{"compound": "Mo3Ni", "space_group": "Pm-3m", "method": "SCAN", "ΔHf [eV atom⁻¹]": 0.15}
{"compound": "CNNb2", "space_group": "P-6m2", "method": "PBE", "remark": "doubtful: it includes the strain energy of another functional's geometry", "ΔHf [eV atom⁻¹]": -0.86}
{"compound": "AgCuTi2", "space_group": "P3m1", "method": "r2SCAN+SOC", "remark": "doubtful: it includes the strain energy of another functional's geometry", "ΔHf [eV atom⁻¹]": 0.10}
{"compound": "L12 Ni3Sn", "space_group": "Pm-3m", "method": "PBEsol", "ΔHf [eV atom⁻¹]": -0.24, "experimental value": "Ni3Sn (P63/mmc): formation enthalpy -97.3 kJ/mol (298 K)"}
{"compound": "Ga2PSb", "space_group": "P3m1", "method": "PBE", "ΔHf [eV atom⁻¹]": -0.20}
{"compound": "In2GaAlAs4", "space_group": "P-42m", "method": "r2SCAN+rVV10", "ΔHf [eV atom⁻¹]": -0.42}
{"compound": "AgMgP", "space_group": "F-43m", "method": "PBEsol", "ΔHf [eV atom⁻¹]": -0.19}
{"compound": "Al3Cu", "space_group": "Pm-3m", "method": "PET-OMAD-S (machine-learned potential)", "ΔHf [eV atom⁻¹]": -0.03}
{"compound": "KSnP", "space_group": "P63mc", "method": "LDA", "ΔHf [eV atom⁻¹]": -0.41}
{"compound": "IrNb", "space_group": "P4/mmm", "method": "r2SCAN", "ΔHf [eV atom⁻¹]": -0.58}
{"compound": "Ir3Ti", "space_group": "I4/mmm", "method": "r2SCAN", "ΔHf [eV atom⁻¹]": -0.64}
{"compound": "AlRu2Ti3", "space_group": "P4/mmm", "method": "PET-OMat-S (machine-learned potential)", "ΔHf [eV atom⁻¹]": -0.59}
{"compound": "W2IrCu", "space_group": "Pmm2", "method": "PBE", "remark": "doubtful: it includes the strain energy of another functional's geometry", "ΔHf [eV atom⁻¹]": 0.03}
{"compound": "AlB2-type ZrB2", "space_group": "P6/mmm", "method": "SCAN", "remark": "doubtful: it includes the strain energy of another functional's geometry", "ΔHf [eV atom⁻¹]": -1.05, "experimental value": "formation enthalpy -76.7 kcal/mol (reference value adopted for thermochemical estimates)"}
{"compound": "CsCl-type LaZn", "space_group": "Pm-3m", "method": "PBE+D3(BJ)", "ΔHf [eV atom⁻¹]": -0.30, "experimental value": "formation enthalpy -60 kJ/mol (give or take 0.053, at 298 K, by solution calorimetry in tin)"}
{"compound": "CuIr3", "space_group": "Pm-3m", "method": "PBEsol", "ΔHf [eV atom⁻¹]": 0.23}
{"compound": "AlN2Y", "space_group": "P3m1", "method": "PBEsol", "ΔHf [eV atom⁻¹]": -1.32}
{"compound": "TiZr2N3", "space_group": "I4/mmm", "method": "LDA", "ΔHf [eV atom⁻¹]": -2.13}
{"compound": "Co6NbW", "space_group": "P-6m2", "method": "MACE-MPA-0 (machine-learned potential)", "ΔHf [eV atom⁻¹]": -0.10}
{"compound": "Mo2AsN", "space_group": "P-6m2", "method": "PBEsol", "ΔHf [eV atom⁻¹]": -0.26}
{"compound": "TaV", "space_group": "Pm-3m", "method": "r2SCAN", "ΔHf [eV atom⁻¹]": 0.03}
{"compound": "AlCuPt2", "space_group": "P4/mmm", "method": "PBEsol", "ΔHf [eV atom⁻¹]": -0.71}
{"compound": "Ta3Ag", "space_group": "Pm-3m", "method": "r2SCAN", "ΔHf [eV atom⁻¹]": 0.31}
{"compound": "CTaV", "space_group": "P3m1", "method": "optB86b-vdW", "ΔHf [eV atom⁻¹]": -0.54}